According to DFT-r2SCAN, Os2CaO6 (space group P4_2/mnm) (temperature: 300, grain: 50) (remark: without scattering by spins) has a r2SCAN-BTE phonon thermal conductivity at room temperature, maximised over all directions of 19.11 W/m-K, a directionally averaged lattice thermal conductivity κ_l at room temperature for a monoisotopic composition (Peierls–Boltzmann equation, r2SCAN) of 19.27 W/m-K, an a-axis lattice thermal conductivity at room temperature (r2SCAN, phonon BTE) of 19.11 W/m-K, a lattice contribution to the thermal conductivity along b at room temperature (Boltzmann transport, r2SCAN meta-GGA) of 19.11 W/m-K and a phonon thermal conductivity along the c axis at room temperature from r2SCAN Boltzmann transport calculations of 19.06 W/m-K.
According to DFT-r2SCAN, rutile germanium dioxide (space group P4_2/mnm) (temperature: 300, grain: 5) has a r2SCAN-BTE phonon thermal conductivity at room temperature, maximised over all directions of 62.23 W/m-K, a directionally averaged lattice thermal conductivity κ_l at room temperature for a monoisotopic composition (Peierls–Boltzmann equation, r2SCAN) of 49.36 W/m-K, a relative weight of four-phonon processes in the scattering of heat-conducting phonons at room temperature (r2SCAN Boltzmann transport) of 2.4 %, a Λ_50 at room temperature (phonon BTE, r2SCAN) of 61.9 nm, an a-axis lattice thermal conductivity at room temperature (r2SCAN, phonon BTE) of 39.05 W/m-K and a lattice contribution to the thermal conductivity along b at room temperature (Boltzmann transport, r2SCAN meta-GGA) of 39.05 W/m-K. As measured, GeO2 (P42/mnm) has a thermal conductivity of 52.9 W/(m K) (film, 1100 nm, along c, 300 K, time-domain thermoreflectance).